Compound	Space group	Case	Functional	Remark	Result	measured
CdLa₂Pd₂	P4/mbm	-	PBEsol	-	crystallographic density Dx 8.440 g/cc; average distance from each atom to its closest neighbor 2.902 Å; unit cell dimension a 7.749 Å; lattice parameter c 3.952 Å; ⟨d⟩ from the Cd site to its 14 NNs 3.422 Å	-
ordered PbHf₀.₅Zr₀.₅O₃	P4/mmm	-	PBE	-	crystallographic density Dx 8.933 g/cc; average distance from each atom to its closest neighbor 2.252 Å; unit cell dimension a 4.169 Å; lattice parameter c 8.342 Å; ⟨d⟩ from the Zr site to its 6 NNs 2.090 Å	-
ordered In₀.₅Al₀.₅N	I-42d	-	r2SCAN	-	crystallographic density Dx 5.540 g/cc; average distance from each atom to its closest neighbor 1.964 Å; unit cell dimension a 4.709 Å; lattice parameter c 9.183 Å; minimum nearest-neighbour distance for In 2.165 Å	-
Li2VNbO6	R3	-	PBE	-	crystallographic density Dx 4.064 g/cc; average distance from each atom to its closest neighbor 1.852 Å; unit cell dimension a 5.105 Å; lattice parameter c 13.78 Å; ⟨d⟩ from the V site to its 6 NNs 1.938 Å	-
La2WO6	I-42m	-	PBEsol	-	crystallographic density Dx 6.306 g/cc; average distance from each atom to its closest neighbor 2.064 Å; unit cell dimension a 4.255 Å; lattice parameter c 16.22 Å; ⟨d⟩ from the W site to its 4 NNs 1.788 Å	-
Al₂P₃Tl	I-4m2	-	PBE	-	crystallographic density Dx 4.218 g/cc; average distance from each atom to its closest neighbor 2.430 Å; unit cell dimension a 4.019 Å; lattice parameter c 17.12 Å; ⟨d⟩ from the Al site to its 4 NNs 2.402 Å	-
FeAg	P4/mmm	-	PBE	-	crystallographic density Dx 9.038 g/cc; average distance from each atom to its closest neighbor 2.721 Å; unit cell dimension a 2.721 Å; lattice parameter c 4.062 Å; ⟨d⟩ from the Ag site to its 12 NNs 2.772 Å	-
TaSbO5	Cmmm	-	PBE	-	crystallographic density Dx 6.451 g/cc; average distance from each atom to its closest neighbor 1.948 Å; unit cell dimension a 3.910 Å; cell parameter along the b axis 13.08 Å; lattice parameter c 7.706 Å	-
Li₃Zn₂	R-3m	-	r2SCAN	-	crystallographic density Dx 3.402 g/cc; average distance from each atom to its closest neighbor 2.609 Å; unit cell dimension a 4.340 Å; ⟨d⟩ from the Zn site to its 14 NNs 2.845 Å	-
Cl₆Cs₂RbY	Fm-3m	-	PBE	-	crystallographic density Dx 2.808 g/cc; average distance from each atom to its closest neighbor 2.979 Å; unit cell dimension a 11.56 Å; ⟨d⟩ from the Rb site to its 6 NNs 3.142 Å	-
HfPt₂S₈Sn	C2/m	-	PBE	-	crystallographic density Dx 5.857 g/cc; average distance from each atom to its closest neighbor 2.443 Å; unit cell dimension a 12.13 Å; cell parameter along the b axis 7.242 Å; lattice parameter c 7.392 Å; angle β between the conventional lattice vectors a and c 124.5 degrees	-
Ba₂FeMnO₆	P4/mmm	-	PBEsol	-	crystallographic density Dx 6.793 g/cc; average distance from each atom to its closest neighbor 2.103 Å; unit cell dimension a 3.889 Å; lattice parameter c 7.781 Å; ⟨d⟩ from the Fe site to its 6 NNs 1.942 Å	-
InVTe4	P-6m2	-	PBE+D3(BJ)	doubtful	crystallographic density Dx 7.125 g/cc; average distance from each atom to its closest neighbor 2.835 Å; unit cell dimension a 3.743 Å; lattice parameter c 12.99 Å; ⟨d⟩ from the In site to its 6 NNs 2.967 Å	-
ordered GaAs₀.₅Sb₀.₅	R3m	-	PBEsol	-	crystallographic density Dx 5.447 g/cc; average distance from each atom to its closest neighbor 2.515 Å; unit cell dimension a 4.169 Å; lattice parameter c 40.84 Å; ⟨d⟩ from the Ga site to its 4 NNs 2.554 Å	-
Ge₂NbSi₂Ti₃	Pmm2	-	r2SCAN	-	crystallographic density Dx 5.780 g/cc; average distance from each atom to its closest neighbor 2.688 Å; unit cell dimension a 2.938 Å; cell parameter along the b axis 8.431 Å; lattice parameter c 5.080 Å; ⟨d⟩ from the Nb site to its 12 NNs 2.829 Å	-
cubic hafnium oxide	Fm-3m	-	PBEsol	-	crystallographic density Dx 10.90 g/cc; average distance from each atom to its closest neighbor 2.184 Å; unit cell dimension a 5.044 Å; minimum nearest-neighbour distance for Hf 2.184 Å	density = 10.3 g/cm³ (fluorite, high-temperature phase), a = 5.11 Å (cubic)
spinel CdAl2S4	Fd-3m	-	PBEsol	-	crystallographic density Dx 3.631 g/cc; average distance from each atom to its closest neighbor 2.433 Å; unit cell dimension a 10.25 Å; ⟨d⟩ from the Al site to its 6 NNs 2.426 Å	density = 3.65 g/cm³ (spinel, metastable high-pressure phase, X-ray density), a = 10.24 Å (powder, experimental value quoted from ICSD 43025)
Bi₃SbSe₆	R-3m	-	PBE+D3(BJ)	-	crystallographic density Dx 7.330 g/cc; average distance from each atom to its closest neighbor 2.867 Å; unit cell dimension a 8.229 Å; lattice parameter c 28.34 Å; average distance from the Se site to the atoms in its nearest-neighbour shell 2.947 Å	-
HgZnTe2	P3m1	P3m1 order with 17% unlike pairs	PBE	-	crystallographic density Dx 6.527 g/cc; average distance from each atom to its closest neighbor 2.752 Å; unit cell dimension a 4.535 Å; lattice parameter c 22.33 Å	-
Al₂AsB₂N₃	Amm2	-	PBE	-	crystallographic density Dx 3.163 g/cc; average distance from each atom to its closest neighbor 1.636 Å; unit cell dimension a 2.899 Å; cell parameter along the b axis 7.439 Å; lattice parameter c 9.374 Å; ⟨d⟩ from the As site to its 2 NNs 2.196 Å	-
Pb2ScNbO6	P4/mmm	-	r2SCAN	-	crystallographic density Dx 7.982 g/cc; average distance from each atom to its closest neighbor 2.145 Å; unit cell dimension a 4.062 Å; lattice parameter c 8.172 Å; ⟨d⟩ from the Pb site to its 12 NNs 2.887 Å	-
YPt2InAs	P4/nmm	-	PBEsol	-	crystallographic density Dx 10.96 g/cc; average distance from each atom to its closest neighbor 2.693 Å; unit cell dimension a 4.597 Å; lattice parameter c 9.586 Å; ⟨d⟩ from the As site to its 4 NNs 2.482 Å	-
ordered ZnTe₀.₂₅Se₀.₇₅	P-43m	-	PBEsol	-	crystallographic density Dx 5.469 g/cc; average distance from each atom to its closest neighbor 2.476 Å; unit cell dimension a 5.750 Å; ⟨d⟩ from the Zn site to its 4 NNs 2.491 Å	-
C₄Cr₃Hf₃	P3m1	-	r2SCAN	-	crystallographic density Dx 9.509 g/cc; average distance from each atom to its closest neighbor 2.118 Å; unit cell dimension a 3.177 Å; lattice parameter c 14.78 Å; ⟨d⟩ from the Cr site to its 3 NNs 2.030 Å	-
Al₄Co₃	C2/m	-	PBEsol	-	crystallographic density Dx 5.441 g/cc; average distance from each atom to its closest neighbor 2.395 Å; unit cell dimension a 10.40 Å; cell parameter along the b axis 2.754 Å; lattice parameter c 6.356 Å; angle β between the conventional lattice vectors a and c 107.3 degrees	-
cubic perovskite NbO₃Sr	Pm-3m	(110) in-plane biaxial strain of +0.75%	PBE	-	crystallographic density Dx 5.618 g/cc; average distance from each atom to its closest neighbor 2.199 Å; minimum first-shell distance around Sr 2.853 Å; maximum first-shell bond length around strontium 2.893 Å; strain along the (110) plane normal -0.661 %	-
Mg₂NdSm	Fm-3m	-	PBEsol	-	crystallographic density Dx 4.869 g/cc; average distance from each atom to its closest neighbor 3.362 Å; unit cell dimension a 7.765 Å; ⟨d⟩ from the Mg site to its 8 NNs 3.362 Å	-
alpha-cristobalite SiO2	P41212	-	PBEsol	-	crystallographic density Dx 2.275 g/cc; average distance from each atom to its closest neighbor 1.630 Å; unit cell dimension a 5.015 Å; minimum nearest-neighbour distance for Si 1.630 Å	density = 2.3 g/cm³ (cristobalite, listed as specific gravity), a = 4.973, c = 6.926 Å (α-cristobalite)
CaHMgN	I4₁md	-	r2SCAN	-	crystallographic density Dx 2.459 g/cc; average distance from each atom to its closest neighbor 2.204 Å	-
C₅Nb₄W	R-3m	-	PBE	-	crystallographic density Dx 9.211 g/cc; average distance from each atom to its closest neighbor 2.222 Å; unit cell dimension a 3.157 Å; lattice parameter c 38.57 Å; ⟨d⟩ from the Nb site to its 6 NNs 2.239 Å	-
Ru₃Sb	Pm-3m	-	PBEsol	-	crystallographic density Dx 11.87 g/cc; average distance from each atom to its closest neighbor 2.760 Å; unit cell dimension a 3.903 Å; ⟨d⟩ from the Ru site to its 12 NNs 2.760 Å	-
Ga2NAs	P3m1	-	PBEsol	-	crystallographic density Dx 5.703 g/cc; average distance from each atom to its closest neighbor 2.091 Å; unit cell dimension a 3.570 Å; lattice parameter c 6.023 Å; ⟨d⟩ from the As site to its 4 NNs 2.370 Å	-